Simulation summary

| Compound | Symmetry | Case | Theory | Remark | Result | lab value |
|---|---|---|---|---|---|---|
| MoO2 | Fm-3m, cubic | - | SOGGA | - | magnetic moment 0.7 μB per atom | - |
| Au2CoSnS4 | I-42m | - | r2SCAN+rVV10 | - | density of states within about 0.2 eV of the Fermi level 0.605 states/eV per atom | - |
| TiPdSn | P6_3/mmc, hexagonal | - | optB88-vdW | - | formation energy -0.5 eV per atom | - |
| TaPdS2 | P-6m2, hexagonal | - | PET-OMat-S (machine-learned potential) | - | elastic constant C44 20.36 GPa; Poisson's ratio (Hill average) 0.350; longitudinal speed of sound in a polycrystal 4.382 km/s; transverse speed of sound in a polycrystal 2.104 km/s; elastic Debye temperature 267.6 K | - |
| LaNaOTe | P4/nmm, tetragonal | on the lattice of LaNaOSe | r²SCAN | - | static dielectric constant 13 | - |
| Cs3TaS4 | I-43m, cubic | - | r²SCAN | - | lowest optical phonon at the zone centre (negative if imaginary) 27.06 cm⁻¹; mean electronic relative permittivity 3.309; long-wavelength refractive index (mean over directions) 1.819; birefringence (extraordinary less ordinary index) 0.000 | - |
| Ru2Ni3 | C2/m, monoclinic | - | HSEsol | doubtful | volume 12 Å³ per atom | - |
| TaPtGa | P6_3/mmc, hexagonal | - | r²SCAN | without LO-TO splitting | highest zone-center phonon 236 cm⁻¹ | - |
| KNa2Au3C6 | C2/m, monoclinic | - | r²SCAN | - | electron effective mass 0.32 electron masses | - |
| tetragonal AgInS2 | - | -4.5% biaxial strain in the (001) plane | PET-OMat-S (machine-learned potential) | - | volume 24 Å³ per atom | unstrained AgInS2 (I-42d): volume 24.16 Å³/atom (diffraction) |
| LaScAg2F8 | I4/mmm | - | MS1 | - | electron effective mass 0.61 electron masses | - |
| PbMg4SeTe4 | I4/mmm | - | LDA | - | hole mass (harmonic mean over directions) 0.314 m_e | - |
| LaCoNiP2 | I-4m2, tetragonal | +2% biaxial strain in the (001) plane, other dimensions held | r²SCAN | - | magnetic moment 0.4 μB per atom | - |
| Mg4SeTe3 | Cmmm | - | r²SCAN | - | density 4.666 g/cm³; mean distance to the nearest neighbour 2.883 Å; lattice constant a 8.261 Å; lattice constant b 11.67 Å; lattice constant c 4.129 Å; mean distance from the Mg site to its 6 nearest neighbours 2.920 Å | - |
| MgZrRu4 | F-43m, cubic | +2% biaxial strain in the (001) plane | PET-OMAD-S (machine-learned potential) | - | energy relative to the unstrained cell 3.128 meV/atom; mean in-plane stress, positive in tension 3.111 GPa | - |
| MnCoNi10 | C2/m, monoclinic | - | SOGGA | - | formation energy 0.0 eV per atom | - |
| ScPt2Ag | I4/mmm, tetragonal | - | PBEsol | without LO-TO splitting | highest zone-center phonon 236 cm⁻¹ | - |
| AgCuO2 | Pmmm, orthorhombic | - | PBEsol+DMFT | - | largest lasting moment of a d shell in the paramagnet 0.262 μB; largest instantaneous moment of a d shell 0.801 μB; mass enhancement of the quasiparticles 1.441 | - |
| Hf2CrN | Immm, orthorhombic | on the lattice of Hf2TiN | PBEsol+DMFT | - | largest lasting moment of a d shell in the paramagnet 2.747 μB; largest instantaneous moment of a d shell 3.202 μB | - |
| YAgSn | P-6m2, hexagonal | - | optB86b-vdW | - | volume 23 Å³ per atom | - |
| Ag3BiSe4 | C2/m | - | MACE-MPA-0 (machine-learned potential) | - | formation energy -0.1 eV per atom | - |
| Rb2BaSn2Te4 | C2/m | - | PBEsol | - | formation energy -0.9 eV per atom | - |
| Au2Br3Cl | Pm, monoclinic | - | LDA | doubtful: it relaxed to a cell whose proportions differ from the given one's by over 8% | density of states within about 0.2 eV of the Fermi level 0.645 states/eV per atom | - |
| ScInAuAl | Pmmm, orthorhombic | - | PBEsol | doubtful | mean Fermi velocity 6.757 10⁵ m/s | - |